DFT results

## AgP15 (space group P-1)
r2SCAN+rVV10 results
enthalpy of formation: -0.01 eV/atom

## Sb2Se2S (space group Pnma)
r2SCAN+rVV10 results
enthalpy of formation: -0.30 eV/atom

## Ba7PbBi2O2 (space group I4/mmm)
DFT-r2SCAN results
enthalpy of formation: -1.66 eV/atom

## Ti10Ga3Sb3 (space group P-62m)
DFT-r2SCAN results
enthalpy of formation: -0.54 eV/atom

## HgCd2Te3 (space group I-4m2)
r2SCAN+rVV10 results
enthalpy of formation: -0.40 eV/atom

## Na2In2SiS6 (space group Cc)
r2SCAN+rVV10 results
enthalpy of formation: -1.02 eV/atom

## Ti2NbPd (space group P4/mmm)
r2SCAN+rVV10 results
enthalpy of formation: -0.32 eV/atom

## ordered Hf0.25Ti0.75N (space group Pm-3m)
DFT-r2SCAN results
enthalpy of formation: -1.91 eV/atom

## BaIn (space group Cmcm)
r2SCAN+rVV10 results
enthalpy of formation: -0.59 eV/atom

## Sc3Pt5 (space group Cmmm)
DFT-r2SCAN results
enthalpy of formation: -1.22 eV/atom

## Rb3TaSe4 (space group Pnma)
r2SCAN+rVV10 results
enthalpy of formation: -1.35 eV/atom

## CsNaTe (space group P4/nmm)
r2SCAN+rVV10 results
enthalpy of formation: -1.24 eV/atom

## NaW2O6 (space group Fm-3m)
DFT-r2SCAN results
enthalpy of formation: -2.33 eV/atom

## Sn3SiO5 (space group P2_1)
DFT-r2SCAN results
enthalpy of formation: -1.85 eV/atom

## CoSn2 (space group I4/mcm)
r2SCAN+rVV10 results
enthalpy of formation: 0.05 eV/atom

## NbBrCl4 (space group P-1)
r2SCAN+rVV10 results
enthalpy of formation: -1.46 eV/atom

## Sr23Hf4OsO32 (space group Cmmm)
DFT-r2SCAN results
enthalpy of formation: -3.04 eV/atom

## NiAl15Sn8O32 (space group P1)
DFT-r2SCAN results
enthalpy of formation: -2.57 eV/atom

## monoclinic InVO4 (space group C2/m)
DFT-PBEsol results
enthalpy of formation: -2.07 eV/atom

## AgCu2TaSe4 (space group P-42m)
DFT-r2SCAN results
enthalpy of formation: -0.57 eV/atom

## Rb2Al2Sb2O7 (space group P-3m1)
DFT-r2SCAN results
enthalpy of formation: -2.33 eV/atom

## Ca3Ru2O7 (space group I4/mmm)
DFT-r2SCAN results
enthalpy of formation: -2.17 eV/atom

## LaGa2 (space group P6/mmm), no spin
DFT-r2SCAN results
enthalpy of formation: -0.82 eV/atom
expt.: LaGa2 (P6/mmm): formation enthalpy = -207.6 kJ/mol, or -0.7172 eV/atom (298 K, direct synthesis calorimetry)

## Ta9Nb18CoB36 (space group Imm2), no spin
DFT-r2SCAN results
enthalpy of formation: -0.72 eV/atom

## Ni5SbTe2 (space group I4/mmm)
r2SCAN+rVV10 results
enthalpy of formation: -0.19 eV/atom

## Sn5Te6 (space group R-3m)
r2SCAN+rVV10 results
enthalpy of formation: -0.27 eV/atom

## CaIn2O4 (space group Fd-3m)
r2SCAN+rVV10 results
enthalpy of formation: -2.30 eV/atom

## ordered Hg0.5Cd0.5Te (space group C2/m)
DFT-r2SCAN results
enthalpy of formation: -0.25 eV/atom

## ordered Cd0.8Zn0.2Se (space group I-4m2)
r2SCAN+rVV10 results
enthalpy of formation: -0.74 eV/atom

## Mg16TiSn7Ge8P32 (space group I-4)
r2SCANh results
enthalpy of formation: -0.43 eV/atom

## Cu2InO4 (space group I4_1/a)
r2SCAN+rVV10 results
enthalpy of formation: -1.16 eV/atom

## Li2Ni3MnO6 (space group C2)
r2SCAN+U results
enthalpy of formation: -1.70 eV/atom